Computed values

## RbS2Y (R3m)
HSE06 hybrid DFT results
E_form: -2.04 eV per atom

## BHZr (R-3m)
DFT (PBE) results
E_form: -0.79 eV per atom

## CsI3V (P63/mmc)
r2SCAN+U+rVV10 results
E_form: -1.21 eV per atom

## Cs3Co2(ClO4)Cl6 (Cmm2)
r2SCAN+U+rVV10 results
E_form: -1.30 eV per atom

## Dy3S3I2Br (C2/m)
DFT (PBE) results
E_form: -1.86 eV per atom

## Na2MgI4 (I-4)
r2SCAN meta-GGA results
E_form: -1.31 eV per atom

## Hg2Na10O7 (Fmm2)
r2SCAN meta-GGA results
E_form: -1.18 eV per atom

## BrGdO4W (C2/m)
r2SCAN+rVV10 results
E_form: -2.72 eV per atom

## LiAgIn2Po4 (I-4)
r2SCAN meta-GGA results
E_form: -0.39 eV per atom

## InNbO3 (R3)
r2SCAN meta-GGA results
E_form: -2.30 eV per atom

## F2S (P41212)
r2SCAN+D4 results
E_form: -1.09 eV per atom

## SrCuCrF7 (Imma)
r2SCAN meta-GGA results
E_form: -3.02 eV per atom

## Au2Pb (Fd-3m)
r2SCAN meta-GGA results
E_form: -0.06 eV per atom
measured: formation enthalpy = -9.3 kJ/mol (298 K, drop solution calorimetry in liquid lead)

## BaO3Pt (P63/mmc)
r2SCAN meta-GGA results
E_form: -1.63 eV per atom

## NaO6ScTi2 (R3)
r2SCAN meta-GGA results
E_form: -3.27 eV per atom

## KLiN (I4/mmm), nonmagnetic calculation
r2SCAN+rVV10 results
E_form: 0.07 eV per atom